Calculated properties

Task: estimate the PBE result for the (1 0 0) surface plane of Ag₂Se (Cmcm) (9.2 Å thick layer) (remark: doubtful: it includes the strain energy of another functional's geometry).
Answer: surface energy γ 0.13 J m⁻²

Q: What does PBE+rVV10L give for the (0 0 1) surface plane of C49 ZrSi₂ (5.5 Å thick layer)?
A: The work function is 4.32 eV.
Experimentally, ZrSi2 (Cmcm) has a work function of 3.95 eV.

Task: estimate the HSE06@PBE result for the (1 0 0) surface plane of ordered Ga₀.₅Al₀.₅P (Pmn2₁) (5.8 Å thick layer).
Answer: valence band maximum below the vacuum level 6.16 eV

Q: What does PBE give for the (1 1 0) surface plane of NbP (I4₁md) (4.7 Å thick layer)?
A: The surface energy γ is 1.99 J m⁻².

Task: estimate the PBEsol result for B20 NiSi (P213).
Answer: atomic volume 11.2 Å^3/atom
When NiSi (Pnma) is measured, the volume is 12.10 Å³/atom (diffraction).

Task: estimate the r²SCAN result for Zr substituting for Ta in TiTaC2 (P4/mmm) (1 in 8).
Answer: substitution energy E_sub -0.15 eV

Q: What does WC give for a neutral H interstitial in Zn2SiO4 (I-42d) (28-atom cell) (remark: doubtful)?
A: The cell spin magnetic moment is 0.000 μ_B and the maximum atom-resolved spin moment is 0.000 μ_B.

Task: estimate the PBE+D3(BJ) result for a sheet of TiSn2SSe5 (Cm) (2 layers).
Answer: average nearest-neighbour interatomic distance 2.596 Å, separation of the outermost nuclei along the surface normal 9.245 Å and mean interlayer d-spacing 5.988 Å

Q: What does PBEsol give for LiAlTe₂ (I4̄2d)?
A: The heat of formation is -0.66 eV atom⁻¹.

Task: estimate the PBE result for the (1 1 0) surface plane of ScCoSn (Fmmm) (4.6 Å thick layer).
Answer: work function 3.70 eV

Q: What does PBE give for the (1 1 1) surface plane of L12 PtNi₃ (6.3 Å thick layer)?
A: The maximum atom-resolved spin moment is 0.856 μ_B.

Q: What does PBE give for a neutral Al vacancy (site 2 of 4) in InAl2N3 (Cm) (36-atom cell, from the pure elements)?
A: The formation enthalpy is 8.77 eV.

Q: What does r²SCAN give for iron substituting for cobalt (FeCo) in CoNiTi₂O₆ (R3) (substituted fraction x = 1/4) (remark: doubtful: it includes the strain energy of another functional's geometry)?
A: The substitution energy E_sub is -0.10 eV.

Task: estimate the r²SCAN result for a neutral aluminum monovacancy (VAl) (site 1 of 3) in ordered Al₁.₅Ga₀.₅O₃ (Cm) (30 atoms per supercell).
Answer: cell spin magnetic moment 3 μ_B and maximum atom-resolved spin moment 0.639 μ_B

Q: What does r2SCAN+rVV10 give for a neutral silver self-interstitial (Agᵢ) in Ag₂S (Cmcm) (24-atom simulation cell, -1% equibiaxial strain parallel to (001))?
A: The calculated maximum gap around the Fermi energy is 0.206 eV and the calculated occupied-unoccupied gap is 0.000 eV.
In experiments on undoped Ag2S (α), the band gap is 0.9 eV (bulk, approximate).

Task: estimate the LAK result for the (1 0 0) surface plane of Zn₅S₃SeTe (Imm2) (7.9 Å thick layer).
Answer: EA 3.21 eV